Simulation summary

DFT (LDA) gives AlB2-type ScB2 a cell volume per atom of 10 Å³ per atom. Experimentally, it has a volume of 10.08 Å³/atom (diffraction).
DFT (LDA) gives Al3PAs2 (space group #119) (+1.5% uniaxial deformation along [100]) (remark: without LO-TO splitting) a highest optical phonon frequency at Γ of 423 cm^-1.
DFT-r2SCAN gives diamond-cubic Sn (pressure: 6 GPa) (remark: without LO-TO splitting) a highest optical phonon frequency at Γ of 216 cm^-1. Experiment gives Sn (alpha (diamond cubic), Fd-3m) a highest zone-centre phonon of 196.7 cm⁻¹ (film, 300 K, Raman mapping).
DFT-PBE gives RbKBrI (space group P4/mmm) (+3.6% biaxial strain in the (001) plane) a calculated lowest direct bandgap of 3.828 eV.
r²SCAN+D3(BJ) predicts that Zr2TiSSe5 (space group #8) (-1% uniaxial deformation along [010]) has a strain-induced change in total energy of 0.956 meV/atom and an axial stress under uniaxial loading (tensile positive) of -1.203 GPa.
PET-MAD-S 1.6 (machine-learned potential) gives ScIn4AlN6 (space group #8) (-2% uniaxial deformation along [100]) a cell volume per atom of 14 Å³ per atom.
PET-OMat-S (machine-learned potential) predicts that Fe (space group #225) has a longitudinal acoustic velocity (polycrystalline average) of 5.190 km/s, a speed of sound (shear waves, polycrystal) of 3.336 km/s and a Debye temperature from elastic constants of 500.8 K. In experiments on Fe (Im-3m), the longitudinal speed of sound is 5.96 km/s (bulk (plate) velocity) and the transverse speed of sound is 3.2 km/s (isotropic average). In experiments on Fe (phase not stated), the Debye temperature is 470 K (low-temperature limit, approximate).
DFT-PBEsol predicts that NaScMn4As4 (space group #12) (+2% equibiaxial strain in (010)) has a length of lattice vector a of 11.58 Å, a unit-cell edge length b of 3.754 Å, a unit-cell edge length c of 7.703 Å, a D_calc of 6.177 g/cm3, an average nearest-neighbour interatomic distance of 2.474 Å and a shortest center-to-vertex distance in the As coordination polyhedron of 2.343 Å.
DFT-PBEsol predicts that Ag has a D(E) averaged from about 0.2 eV below to about 0.2 eV above E_F of 0.262 states/eV per atom, a ⟨v_F⟩ of 14.22 10⁵ m/s, an arithmetic mean of the Voigt and Reuss shear moduli of 35.23 GPa, a Young's modulus (Voigt–Reuss–Hill average) of 96.19 GPa, a single-crystal elastic constant C11 of 143.8 GPa and a single-crystal elastic constant C12 of 106.4 GPa. As measured, Ag (Fm-3m) has a shear modulus of 28 GPa (approximate), a Young's modulus of 83 GPa (fcc), a C11 of 124 GPa (fcc, 298 K) and a C12 of 90.7 GPa (single crystal).
DFT-PBEsol predicts that Ag2As2S3Te3 (space group #8) (cell parameters taken from Ag2Sb2S3Te3) has a D(E) averaged from about 0.2 eV below to about 0.2 eV above E_F of 0.333 states/eV per atom.
DFT-PBEsol gives LiAgCl3 (space group #161) a D(E) averaged from about 0.2 eV below to about 0.2 eV above E_F of 0.531 states/eV per atom.
DFT-PBEsol predicts that Sc2GaAl3N6 (space group #8) has a cell volume per atom of 10 Å³ per atom.
DFT (LDA) gives TiWO5 (space group #38) (-0.8% uniaxial deformation along [010]) a cell volume per atom of 13 Å³ per atom.
PET-OMat-S (machine-learned potential) gives Cr3Fe3Ni2C2 (space group #115) (-0.8% uniaxial deformation along [110]) a cell volume per atom of 11 Å³ per atom.
MACE-MPA-0 (machine-learned potential) predicts that TaCo3 (space group #221) (cell parameters taken from TaRu3) has a longitudinal acoustic velocity (polycrystalline average) of 3.667 km/s, a speed of sound (shear waves, polycrystal) of 2.256 km/s and a Debye temperature from elastic constants of 300.3 K.
AM05 gives alpha-cristobalite SiO2 (space group #92) a cell volume per atom of 16 Å³ per atom. In the lab, SiO2 (P41212) shows a volume of 14.40 Å³/atom (338 K, diffraction).
DFT-r2SCAN predicts that Na2Zn2O3 (space group #96) (+2% equibiaxial strain in (100)) has a directionally averaged hole effective mass (harmonic mean) of 0.959 mₑ, a strain-induced change in total energy of 3.942 meV/atom and a ⟨σ_∥⟩ (tension positive) of 2.425 GPa.
DFT-r2SCAN predicts that MgO (space group Fm-3m) (at 10 GPa) has a cell volume per atom of 9 Å³ per atom. In experiments on MgO (Fm-3m) at ambient pressure, the volume is 9.34 Å³/atom (296 K, diffraction).
HSE03 gives SnGeSi2O8 (space group #65) ((001) in-plane biaxial strain of +1.6%, no out-of-plane cell relaxation) a calculated electronic band gap of 3.4 eV.
DFT (LDA) predicts that TaNbP2 (space group #44) has a cell volume per atom of 15 Å³ per atom.
MACE-MPA-0 (machine-learned potential) gives CrTiN2 (space group #194) (remark: without LO-TO splitting) a highest optical phonon frequency at Γ of 459 cm^-1.
DFT-PBEsol gives MgCrPBr (space group #25) a D(E) averaged from about 0.2 eV below to about 0.2 eV above E_F of 0.399 states/eV per atom, a ⟨v_F⟩ of 2.813 10⁵ m/s, a degree of spin polarisation around E_F of 100 % and a largest local spin magnetic moment μ_spin of 3.528 Bohr magnetons.
MACE-MPA-0 (machine-learned potential) predicts that Ta2NbPN2 (space group #6) has an arithmetic mean of the Voigt and Reuss shear moduli of 40.34 GPa, a Young's modulus (Voigt–Reuss–Hill average) of 111.7 GPa, a ν_VRH of 0.384, a longitudinal acoustic velocity (polycrystalline average) of 4.522 km/s, a speed of sound (shear waves, polycrystal) of 1.959 km/s and a Debye temperature from elastic constants of 276.5 K.
DFT-PBEsol gives CuZn3Sn2 (space group #25) ((100) in-plane biaxial strain of +1.5%, no out-of-plane cell relaxation) (remark: doubtful) a strain-induced change in total energy of 3.506 meV/atom.
DFT-PBE predicts that monoclinic Ga2S3 has a cell volume per atom of 23 Å³ per atom. In the lab, it shows a volume of 21.34 Å³/atom (294 K, diffraction).
DFT (LDA) predicts that Al4B4N7As (space group #6) (remark: doubtful: it includes the strain energy of another functional's geometry) has an E_f of -1.0 eV/atom.
DFT-PBE gives layered LiNbO2 (-2.4% uniaxial deformation along [0001]) a directionally averaged hole effective mass (harmonic mean) of 0.631 mₑ, a strain-induced change in total energy of 4.630 meV/atom and an axial stress under uniaxial loading (tensile positive) of -5.942 GPa.
DFT-r2SCAN gives TaMn2 (space group #194) a D(E) averaged from about 0.4 eV below to about 0.4 eV above E_F of 1.345 states/eV per atom.
DFT-PBE predicts that InGa2AlAs4 (space group #160) (-3% uniaxial deformation along [0001]) (remark: doubtful: the gap is so narrow that the bands may be inverted) has an electron band mass of 0.03 mₑ.
DFT-PBE predicts that Ni3Cu3Sn2 (space group #25) (+2.4% uniaxial deformation along [001]) has a longest Ni–X distance (X = first-shell neighbor) of 2.900 Å and an average Poisson strain of -0.862 %.
DFT-r2SCAN gives VPbS2 (space group #194) ((11-20) in-plane biaxial strain of -3%, no out-of-plane cell relaxation) a strain-induced change in total energy of 26.74 meV/atom and a ⟨σ_∥⟩ (tension positive) of -7.426 GPa.
revPBE predicts that LiCaHSnO4 (space group #4) (remark: doubtful: it includes the strain energy of another functional's geometry) has an E_f of -1.8 eV/atom.